DFT results

HSE06 gives GeSiTe<sub>3</sub> [P-31m] a computed band gap of 0.00 eV.

r²SCAN predicts that SrGa2O4 [C2] has a computed band gap of 3.56 eV. When SrGa2O4 (phase not stated) is measured, the optical gap is 4.7 eV (optical absorption).

r²SCAN predicts that Ta<sub>3</sub>Zr<sub>2</sub>Ge<sub>4</sub> [Pnma] has a computed band gap of 0.00 eV.

r²SCAN predicts that AuSrBaN [R3m] has a computed band gap of 0.93 eV.

r²SCAN predicts that Zr3S4 [Amm2] has a computed band gap of 0.00 eV.

GW (G0W0@r2SCAN) predicts that Hf<sub>3</sub>O<sub>3</sub>N<sub>2</sub> [Cmcm] has a computed band gap of 4.99 eV.

HSE06 predicts that CaZnSiO4·H2O [Cc] has a computed band gap of 5.66 eV.

r2SCAN+rVV10 gives Cu2ZnSnTe2Se2 [C2] a computed band gap of 0.06 eV.

r²SCAN gives orthorhombic BaCl2 [Pnma] a computed band gap of 5.57 eV.

HSE06 gives RbYMnWO6 [P21] a computed band gap of 3.26 eV.

r²SCAN predicts that AlSc<sub>3</sub> [P6<sub>3</sub>/mmc] has a computed band gap of 0.00 eV.

HSE06 predicts that CuAsS [Pbcn] has a computed band gap of 0.93 eV.

r2SCAN+rVV10 predicts that SnIn<sub>4</sub>Se<sub>8</sub> [R3m] has a computed band gap of 0.13 eV.

r²SCAN predicts that Nb<sub>5</sub>HfC<sub>6</sub> [C2/m] has a computed band gap of 0.00 eV.

HSE06 gives barite-type KClO<sub>4</sub> a computed band gap of 8.00 eV. When it is measured, the band gap is 6.0 eV (approximate value).

HSE06 predicts that AlScCO [P6<sub>3</sub>mc] has a computed band gap of 2.17 eV.

r2SCAN+rVV10 predicts that MnC4N4H20Te2 [C2/c] has a computed band gap of 1.48 eV.

HSE06 predicts that CoO<sub>2</sub> [I4/m] has a computed band gap of 1.79 eV.

HSE06 gives C<sub>4</sub>N<sub>4</sub>Te [P2<sub>1</sub>2<sub>1</sub>2<sub>1</sub>] a computed band gap of 2.25 eV.

HSE06 gives nordenskiöldine (CaSnB<sub>2</sub>O<sub>6</sub>) a computed band gap of 5.88 eV.

rVV10 gives Sb2Se2S [R-3m] a computed band gap of 0.00 eV. As measured, Sb2Se2S (alloy, Pnma) has a band gap of 1.25 eV (nanostructure, optical absorption).

HSE06 gives Ag<sub>2</sub>GeTeS<sub>2</sub> [Imm2] a computed band gap of 0.97 eV.

r²SCAN gives B2 OsTi [Pm-3m] a computed band gap of 0.00 eV. Experiment gives it a band gap of 0 eV (B2, a metal, no gap).

r²SCAN predicts that MnNi<sub>2</sub>Te<sub>3</sub> [P6<sub>3</sub>/mmc] has a computed band gap of 0.00 eV.